Computed values

Task: estimate the r²SCAN+rVV10 result for monoclinic C12H8CuN8NiO4 (C2/c).
Answer: rate of change of the band gap with pressure -37.0 meV/GPa, calculated volume deformation potential of the band gap a_V 0.46 eV, calculated slope of the minimum direct gap vs. ln(V/V_0) 0.06 eV, volume scaling exponent of the magnetic moment -0.03 and bulk modulus 12.4 GPa

Task: estimate the r²SCAN+rVV10 result for rock salt BaO (Fm-3m).
Answer: rate of change of the band gap with pressure -44.2 meV/GPa, calculated volume deformation potential of the band gap a_V 3.50 eV, calculated slope of the minimum direct gap vs. ln(V/V_0) 3.50 eV and bulk modulus 79.2 GPa
In experiments on it, the bulk modulus is 72 GPa (powder).

Task: estimate the DFT (r2SCAN) result for rhombohedral IrO6Sr3Y (R-3c).
Answer: rate of change of the band gap with pressure 14.6 meV/GPa, calculated volume deformation potential of the band gap a_V -1.73 eV and bulk modulus 118 GPa

Task: estimate the r²SCAN+rVV10 result for triclinic C24H20Cd2Cl2N12O2 (P-1).
Answer: rate of change of the band gap with pressure -41.5 meV/GPa, calculated volume deformation potential of the band gap a_V 0.40 eV, calculated slope of the minimum direct gap vs. ln(V/V_0) 0.33 eV and bulk modulus 9.6 GPa

Task: estimate the DFT (r2SCAN) result for monoclinic Ca2MgMnSe4 (P2/m).
Answer: rate of change of the band gap with pressure -52.5 meV/GPa, calculated volume deformation potential of the band gap a_V 3.15 eV, calculated slope of the minimum direct gap vs. ln(V/V_0) 3.00 eV, volume scaling exponent of the magnetic moment 0.04 and bulk modulus 59.9 GPa

Q: What does DFT (r2SCAN) give for ZnMnGa4S8 (C2)?
A: The rate of change of the band gap with pressure is 68.8 meV/GPa, the calculated volume deformation potential of the band gap a_V is -3.27 eV, the calculated slope of the minimum direct gap vs. ln(V/V_0) is -3.27 eV, the volume scaling exponent of the magnetic moment is 0.04 and the bulk modulus is 47.6 GPa.

Task: estimate the DFT (r2SCAN) result for beta-Ga2Se3 (Cc).
Answer: rate of change of the band gap with pressure 48.6 meV/GPa, calculated volume deformation potential of the band gap a_V -1.66 eV, calculated slope of the minimum direct gap vs. ln(V/V_0) -1.66 eV and bulk modulus 34.2 GPa
Experimentally, it has a bulk modulus of 51 GPa (powder, high-pressure X-ray diffraction).

Task: estimate the DFT (r2SCAN) result for tetragonal H8Rb3Tc (I-42m).
Answer: rate of change of the band gap with pressure 66.2 meV/GPa, calculated volume deformation potential of the band gap a_V -1.63 eV, calculated slope of the minimum direct gap vs. ln(V/V_0) -3.00 eV and bulk modulus 24.6 GPa

Q: What does r²SCAN+U give for LiInMo3O8 (P3m1)?
A: The rate of change of the band gap with pressure is 1.2 meV/GPa, the calculated volume deformation potential of the band gap a_V is -0.21 eV, the calculated slope of the minimum direct gap vs. ln(V/V_0) is -0.26 eV and the bulk modulus is 186 GPa.

Q: What does r²SCAN+rVV10 give for tetragonal OSr2Te (P4/nmm)?
A: The rate of change of the band gap with pressure is -49.9 meV/GPa, the calculated volume deformation potential of the band gap a_V is 2.45 eV, the calculated slope of the minimum direct gap vs. ln(V/V_0) is 2.45 eV and the bulk modulus is 49.1 GPa.

Task: estimate the r²SCAN+U result for CaV2O4 (R3m).
Answer: rate of change of the band gap with pressure -13.2 meV/GPa, calculated volume deformation potential of the band gap a_V 1.96 eV, calculated slope of the minimum direct gap vs. ln(V/V_0) 1.75 eV, volume scaling exponent of the magnetic moment 0.26 and bulk modulus 148 GPa

Task: estimate the r²SCAN+rVV10 result for Rb2ZrSeS2 (Cmcm).
Answer: rate of change of the band gap with pressure -54.6 meV/GPa, calculated volume deformation potential of the band gap a_V 1.36 eV, calculated slope of the minimum direct gap vs. ln(V/V_0) 1.36 eV and bulk modulus 25.0 GPa